First-principles data

## La3Ag2Al7 (R-3m)
DFT-r2SCAN results
mean atomic volume: 21.1 Å³/atom

## FeNiTi2O6 (#146)
BEEF-vdW results
remark: doubtful: the cell isn't fully relaxed
mean atomic volume: 10.6 Å³/atom

## ordered Sn0.5Ge0.5N (#46)
DFT-r2SCAN results
mean atomic volume: 13.9 Å³/atom

## Cu3Ga (#221)
PET-OMAD-S (machine-learned potential) results
mean atomic volume: 12.0 Å³/atom

## CsRbBa2AsSb (#99)
DFT-r2SCAN results
mean atomic volume: 48.8 Å³/atom

## Co2Pd3 (#166)
SevenNet-l3i5 (machine-learned potential) results
mean atomic volume: 13.8 Å³/atom

## RaCa2Sb2 (P-3m1)
DFT-HSE06 results
mean atomic volume: 40.5 Å³/atom

## SrMg2Rh2 (P4/mbm)
PET-MAD-S 1.6 (machine-learned potential) results
mean atomic volume: 18.9 Å³/atom

## ZrNbSe4 (#10)
rVV10 results
mean atomic volume: 24.2 Å³/atom

## TiNiSi-type MnCoGe
DFT-r2SCAN results
mean atomic volume: 13.0 Å³/atom

## La2Y3 (#166)
vdW-DF2 results
mean atomic volume: 36.1 Å³/atom

## KTe (P63/mmc)
r2SCAN+rVV10 results
mean atomic volume: 40.6 Å³/atom
expt.: volume = 42.70 Å³/atom (diffraction)

## CsTlTaCl6 (#156)
PET-OMat-S (machine-learned potential) results
mean atomic volume: 32.6 Å³/atom

## AgAlSe2 (#84)
SevenNet-l3i5 (machine-learned potential) results
mean atomic volume: 31.7 Å³/atom
expt.: AgAlSe2 (I-42d): volume = 23.83 Å³/atom (diffraction)

## Au5Ni4 (#139)
EAM (force field) results
mean atomic volume: 14.5 Å³/atom

## HfZrNbVN4 (#1)
DFT-HSE06 results
mean atomic volume: 10.9 Å³/atom

## YZr3Cu2 (#99)
DFT-PBEsol results
mean atomic volume: 19.7 Å³/atom

## ZrSc2Sn (#123)
DFT-PBEsol results
mean atomic volume: 21.6 Å³/atom

## ZrTiPdIn (#99)
DFT-r2SCAN results
mean atomic volume: 18.6 Å³/atom

## Ta3Ag2 (#139)
DFT-r2SCAN results
mean atomic volume: 17.5 Å³/atom

## In3AlN3P (#8)
DFT-PBEsol results
mean atomic volume: 16.1 Å³/atom

## Ag2In4AsPTe4 (C222)
vdW-DF-cx results
mean atomic volume: 32.0 Å³/atom

## Ga2S2Te (Cc)
DFT-PBEsol results
mean atomic volume: 25.1 Å³/atom

## CaMg2PBi (#156)
PET-OMAD-S+D3(BJ) (machine-learned potential) results
mean atomic volume: 23.9 Å³/atom

## ZrPt4Hg2Au2 (Imm2)
DFT-r2SCAN results
mean atomic volume: 17.5 Å³/atom

## Mg4HfZr3Cu3AgIn4 (#160)
DFT-r2SCAN results
mean atomic volume: 19.3 Å³/atom

## TiCuNiAl (#216)
MACE-MPA-0 (machine-learned potential) results
mean atomic volume: 13.2 Å³/atom

## Sr2Ga2Ge (#12)
PET-MAD-S 1.6 (machine-learned potential) results
mean atomic volume: 27.0 Å³/atom

## ScPd5Zn4 (P4/mmm)
PET-OMAD-S (machine-learned potential) results
mean atomic volume: 14.4 Å³/atom

## Y3NiIn2Ga3 (#189)
DFT-r2SCAN results
mean atomic volume: 21.2 Å³/atom

## AgCu (#11)
DFT-PBEsol results
mean atomic volume: 14.1 Å³/atom

## TlKS (#62)
DFT-PBEsol results
mean atomic volume: 29.3 Å³/atom